orthorhombic CdP₂ (-1.2% (001) biaxial strain) was studied in PBEsol (remark: without LO-TO splitting), where its top zone-centre optical mode equals 463 1/cm. Experimentally, unstrained CdP2 (P43212) has a highest zone-centre phonon of 465.7 cm⁻¹ (single crystal, infrared reflectance).

cubic Au-Rh compound Au₃Rh (Pm3̄m) was studied in PBEsol (remark: without LO-TO splitting), where its top zone-centre optical mode equals 182 1/cm.